* KSc₂V₄Si₈O₂₄ (C2/m): DFT (r2SCAN) E_f -2.93 eV atom⁻¹
* La₂SiO₄Te (Pbcm), (011) face: DFT (r2SCAN) E_surf 0.69 J m⁻²
* Zr₂VCo₂IrGeBi₂ (Imm2): DFT (r2SCAN) cell volume per atom 18.7 Å^3/atom
* Y5Sn3 (P63/mcm), (11-22) surface: DFT (r2SCAN) work function Φ 3.54 eV
* ZrVSi (P4/nmm): DFT (PBEsol) bulk modulus B0 167 GPa
* YB (R-3m), (0001) surface: DFT (r2SCAN) (remark: on (0001), nearest to Y) kinetic barrier to dissociative adsorption of H₂ gas with the r2SCAN meta-GGA 0.11 eV, r2SCAN saddle-point energy for H₂ dissociation 0.11 eV
* OsIrAl3 (Cmcm), (001) surface: RPBE CO adsorption energy (RPBE) -2.29 eV
* Li₄Sr₂CaSi₂N₆ (C2/m): an estimate of Ce³⁺'s light (PBEsol ΔSCF and a learned potential's force constants) estimated Stokes shift of the Ce³⁺ emission 0.18 eV, estimated bandwidth of each component of the Ce³⁺ emission doublet at 300 K 176 meV
* KBaSnTaO₆ (F4̄3m), (110) face: DFT (r2SCAN) ionization potential 6.34 eV
* YBiThTe₂ (R3m): r2SCAN+D4 mass density 7.06 g cm⁻³, decomposition energy ΔEd (compound minus competing phases) 108 meV/atom
* BaGeSe₂ (Pbcm): DFT (r2SCAN) bulk modulus B0 25 GPa
* LiCdZnInS₄ (P2/m), (001) face: HSE06, as a correction to r2SCAN+rVV10 ionization energy of the lowest-energy surface (HSE06) 7.18 eV, HSE06 electron affinity 4.61 eV
* La₄FeIr₅ (C2/m): DFT (PBEsol) E_f -0.53 eV atom⁻¹
* Mg₆Ni₁₃Rh₃Si₇ (R3m): DFT (r2SCAN) net spin moment 0.00 μB per atom
* Al₄CO₄ (I4̄): DFT (r2SCAN) cell volume per atom 11.7 Å^3/atom [measured: Al4CO4 (Cmc21): volume = 12.46 Å³/atom (diffraction)]
* Ta₂Se (P4/ncc): r2SCAN+rVV10 net spin moment 0.00 μB per atom
* ErMo₁₅C₈ (P1): DFT (r2SCAN) (remark: 4f moments left out) net spin moment 0.00 μB per atom
* Ba₂N (R3̄m): vdW-DF-cx mass density 4.81 g cm⁻³, decomposition energy ΔEd (compound minus competing phases) -15 meV/atom, density of states at the Fermi energy 0.78 per eV per atom
* LiTa₃Ru₄ (I4/mmm), (103) face: DFT (r2SCAN) work function Φ 3.81 eV
* HgCd4Se5 (P3m1): hybrid DFT (HSE06) calculated smallest direct gap 0.94 eV
* Y₃NbO₇ (C222₁): DFT (r2SCAN) bulk modulus B0 146 GPa
* TiO2 (C2/m): DFT (r2SCAN) calculated band gap 2.40 eV [measured: TiO2 (phase not stated): band gap = 3.0 eV (bulk)]
* ScHf₂N (R3̄m): DFT (r2SCAN) calculated band gap 0.00 eV
* ThZrBi (P4/nmm), (112) surface: r2SCAN+rVV10 work function Φ 3.36 eV